Calculated properties

As measured, MnBi2Te4 (R-3m) has an ordered moment of 4.04 μB (for Mn, 10 K, neutron powder diffraction). We ran optPBE-vdW on MnBi$_2$Te$_4$ (P$\bar{1}$) (remark: not the ground state) and found that its maximum site-projected spin moment is 4.194 Bohr magnetons. We ran HSE on the wolframite-type iron tungstate(001) surface (d$_{slab}$ = 9.8 Å) and found that its maximum site-projected spin moment is 3.568 Bohr magnetons. When O$_{i}^{0}$ in PrBi$_2$O$_4$Br (P4/mmm) (32 atoms per supercell) is calculated with HSEsol, the maximum site-projected spin moment is 1.804 Bohr magnetons. When AgTl2CrCl6 (C2/m) is calculated with mBEEF, the maximum site-projected spin moment is 2.993 Bohr magnetons. We ran TASK on V$_{H}^{0}$ (site 3 of 3) in LiH$_3$NI (P2$_1$) (24 atoms per supercell) (remark: doubtful: differences from other cells or methods may come from unequal k-meshes, smearings or other settings) and found that its maximum site-projected spin moment is 0.694 Bohr magnetons. We ran DFT-LDA on Te$_{Br}$ in a sheet of Sr$_2$SeBr$_2$ (1/14 substitution) (remark: doubtful: differences from other cells or methods may come from unequal k-meshes, smearings or other settings) and found that its maximum site-projected spin moment is 0.320 Bohr magnetons. When Cs$_2$MnI$_6$ (Fm$\bar{3}$m) is calculated with PBEsol+U+SOC, the maximum site-projected spin moment is 4.172 Bohr magnetons and the magnitude of the largest atomic orbital magnetic moment is 0.051 Bohr magnetons. When FeCl3 (R-3) is measured, the ordered moment is 4.3 μB (for Fe, 4.2 K). When ferric chloride (P1) is calculated with r²SCAN, the maximum site-projected spin moment is 3.795 Bohr magnetons. We ran DFT-LDA on Cs2RuCl2Br4 (I4/mmm) and found that its maximum site-projected spin moment is 1.401 Bohr magnetons. When a sheet of MnPt$_2$Se$_6$ (C2/m) (2 monolayers) is calculated with HSE, the maximum site-projected spin moment is 3.702 Bohr magnetons. When EuBrI (Pnma) is calculated with r2SCAN+SOC (remark: doubtful), the maximum site-projected spin moment is 6.597 Bohr magnetons and the magnitude of the largest atomic orbital magnetic moment is 0.043 Bohr magnetons. We ran HSE on Rb2NaHoF6 (Fm-3m) and found that its maximum site-projected spin moment is 3.932 Bohr magnetons. We ran GGA-PBEsol on the (110) surface of FePt5Zn4 (P4/mmm) (6.0 Å film) and found that its maximum site-projected spin moment is 3.240 Bohr magnetons. When the KSr$_2$RuO$_5$(010) surface (Immm) (d$_{slab}$ = 6.1 Å) is calculated with HSE (remark: not the ground state), the maximum site-projected spin moment is 1.670 Bohr magnetons. When the Sr$_2$MnO$_3$F(100) surface (P4/nmm) (d$_{slab}$ = 7.6 Å) is calculated with HSE (remark: not the ground state), the maximum site-projected spin moment is 3.399 Bohr magnetons. Experimentally, NpS (Fm-3m) has an ordered moment of 0.9 μB (NaCl type, for Np). We ran HSE on rock-salt neptunium monosulfide and found that its maximum site-projected spin moment is 3.268 Bohr magnetons. When a sheet of MgMn$_2$Cl$_6$ (C2/m) (number of layers: 1) is calculated with HSE (remark: not the ground state), the maximum site-projected spin moment is 4.613 Bohr magnetons. When the Ca$_2$ScOsO$_6$(010) surface (P2$_1$/c) (d$_{slab}$ = 11.2 Å) is calculated with r2SCAN+D3(BJ)-ATM (remark: not the ground state), the maximum site-projected spin moment is 1.561 Bohr magnetons. When Ca$_2$MnSbO$_6$ (C2/m) is calculated with DFT-LDA (remark: not the ground state), the maximum site-projected spin moment is 3.768 Bohr magnetons. We ran LDA+U on a sheet of NiTa2F12 (P-1) (1 layer) and found that its maximum site-projected spin moment is 1.781 Bohr magnetons. We ran TASK on MgVO$_3$ (Cmcm) and found that its maximum site-projected spin moment is 1.137 Bohr magnetons. When CaV$_2$O$_5$ (P2$_1$/m) is calculated with N12, the maximum site-projected spin moment is 0.908 Bohr magnetons. We ran rev-vdW-DF2 on Rb2NaMnH6 (P-3m1) and found that its maximum site-projected spin moment is 2.041 Bohr magnetons. When the K$_2$NiO$_2$(110) surface (I4/mmm) (d$_{slab}$ = 11.1 Å) is calculated with r²SCAN, the maximum site-projected spin moment is 1.331 Bohr magnetons. When Re substituting for Se (site 2 of 2) in γ-GaSe (R3m) (1 in 14) is calculated with HSE (remark: doubtful: differences from other cells or methods may come from unequal k-meshes, smearings or other settings), the maximum site-projected spin moment is 2.794 Bohr magnetons. When W substituting for Al in rhombohedral LaAlO3 (R-3c) (1 in 8) is calculated with DFT-LDA (remark: doubtful: differences from other cells or methods may come from unequal k-meshes, smearings or other settings), the maximum site-projected spin moment is 1.975 Bohr magnetons. When the plutonium trichloride(0001) surface (P6$_3$/m) (d$_{slab}$ = 8.3 Å) is calculated with LDA+U, the maximum site-projected spin moment is 4.721 Bohr magnetons. We ran r²SCAN on potassium hexafluoroiridate(IV) (P$\bar{3}$m1) and found that its maximum site-projected spin moment is 0.603 Bohr magnetons. When Hf$_{Ag}$ in 3R-silver indium oxide (1/7 substitution) is calculated with GGA-PBEsol (remark: doubtful: differences from other cells or methods may come from unequal k-meshes, smearings or other settings), the maximum site-projected spin moment is 0.052 Bohr magnetons. We ran HSE03 on Na$_3$Li$_2$RuO$_4$ (C2) and found that its maximum site-projected spin moment is 2.325 Bohr magnetons. We ran SOGGA on In$_8$Al$_{15}$GeP$_{24}$ (R3) (remark: doubtful) and found that its maximum site-projected spin moment is 0.033 Bohr magnetons. When CoSnF$_6$ (R$\bar{3}$) is calculated with HSE12, the maximum site-projected spin moment is 2.751 Bohr magnetons.